Computed values

La2OS2 (space group Cmc2_1), (010)-oriented surface, 7.6 Å thick by HISS+SOC → calculated smallest direct gap 3.470 eV
AsCdCs (space group P4/nmm), (100)-oriented surface, 13.8 Å thick by DFT-LDA (remark: doubtful: the gap is so narrow that the bands may be crossed or inverted) → calculated smallest direct gap 0.200 eV
SnGe3Se3Te (space group R3m) by HSE → calculated smallest direct gap 0.692 eV
BiF3 (space group Pnma), (100)-oriented surface, 9.8 Å thick by AM05 → calculated smallest direct gap 4.600 eV
MgPbSSe (space group P-6m2), (11-20)-oriented surface, 9.9 Å thick by GGA-PBEsol → calculated smallest direct gap 0.963 eV
YAgS2 (space group C2/m), (100) surface, 13.0 Å film by DFT-LDA → calculated smallest direct gap 1.886 eV
BiBrO2Sr (space group P2_1/m), (110)-oriented surface, 10.8 Å thick by GGA-PBEsol → calculated smallest direct gap 3.212 eV
AsBaTl (space group P3m1), (11-20)-oriented surface, 11.5 Å thick by HISS+SOC → calculated smallest direct gap 1.224 eV
PtS8Sn3 (space group P2/m) by HSE06+D3 → calculated smallest direct gap 2.535 eV
GeSi5 (space group P2/c), (001)-oriented surface, hydrogen-terminated film, 4.1 Å thick by sX-LDA → calculated smallest direct gap 3.517 eV
F3In2 (space group C2/m), (010)-oriented surface, 4.3 Å thick by AM05 → calculated smallest direct gap 2.188 eV
KScSe2 (space group R3m), (11-20)-oriented surface, 13.8 Å thick by HSE12s → calculated smallest direct gap 2.572 eV
ordered Sc0.6Ga0.4N (space group Immm) by GGA-PBEsol → calculated smallest direct gap 1.015 eV
Cd2HgSe2Te (space group Cm), (010)-oriented surface, 11.0 Å thick by DFT-LDA → calculated smallest direct gap 0.734 eV
AlInTe3 (space group Cc), (010)-oriented surface, 12.9 Å thick by HSE → calculated smallest direct gap 1.859 eV
Ba2BiCa2SSb (space group I4mm), (100)-oriented surface, 13.0 Å thick by mBEEF (remark: doubtful: the gap is so narrow that the bands may be crossed or inverted) → calculated smallest direct gap 0.015 eV
AgGeP3Si (space group Cm), (010)-oriented surface, 3.8 Å thick by HSE → calculated smallest direct gap 1.634 eV
CSc2Sn2Y2 (space group I4/mmm), (001)-oriented surface, 15.5 Å thick by HSE (remark: doubtful: the run may have ended in a false, metastable or unconverged electronic or spin state) → calculated smallest direct gap 0.288 eV
ilmenite-type CaO3Sn, (11-20)-oriented surface, 8.3 Å thick by r2SCAN+rVV10 → calculated smallest direct gap 2.675 eV
Cd2P2Ra (space group I4/mmm) by GGA-PBEsol (remark: doubtful: the gap is so narrow that the bands may be crossed or inverted) → calculated smallest direct gap 0.431 eV
Br6PoRb2 (space group Fm-3m), (111)-oriented surface, 12.5 Å thick by HSE → calculated smallest direct gap 3.595 eV
RhSbSe4 (space group C2/m), 2D form, number of layers: 4 by HISS+SOC → calculated smallest direct gap 1.484 eV
AlNbO4 (space group P2_12_12) by GW (G0W0 from r2SCAN) → calculated smallest direct gap 4.351 eV
ClGa (space group C2/m), 2D form, number of layers: 3 by HSE06+D3 → calculated smallest direct gap 1.475 eV, hole effective mass (harmonic mean over directions) 0.141 m0
BeMgO4Zn2 (space group I-42m) by BEEF-vdW → calculated smallest direct gap 2.454 eV
ordered Hf0.75Ti0.25SSe (space group Cm), 2D form, number of layers: 2 by rVV10 → calculated smallest direct gap 0.257 eV
In2Sb4Se4Te5 (space group Cm) by HSE06+D3(BJ) → calculated smallest direct gap 0.646 eV
ramsdellite TiO2 (space group Pnma), (100) surface, 9.4 Å film by r²SCAN → calculated smallest direct gap 3.333 eV; vs expt.: bulk TiO2 (anatase, I41/amd): smallest direct gap 3.5 eV
F6IrK, thin (11-20)-oriented layer, ~8 Å thick, indexed on the ordered crystal's axes, outermost F replaced by Br by HISS (remark: doubtful: the cells may be in different spin or electronic states, so their differences needn't come from the stated change) → calculated smallest direct gap 0.991 eV
Mg2O4Zr (space group C2/m), (010)-oriented surface, 8.3 Å thick by HSE → calculated smallest direct gap 3.384 eV
Cd4ZnO5 (space group R3m) by HISS → calculated smallest direct gap 1.828 eV, hole effective mass (harmonic mean over directions) 0.754 m0; vs expt.: Cd0.8Zn0.2O (alloy, Fm-3m): optical gap 2.52 eV (film, Optical gap)
MgS2SeZn2 (space group Imm2) by HSE → calculated smallest direct gap 3.174 eV, hole effective mass (harmonic mean over directions) 0.490 m0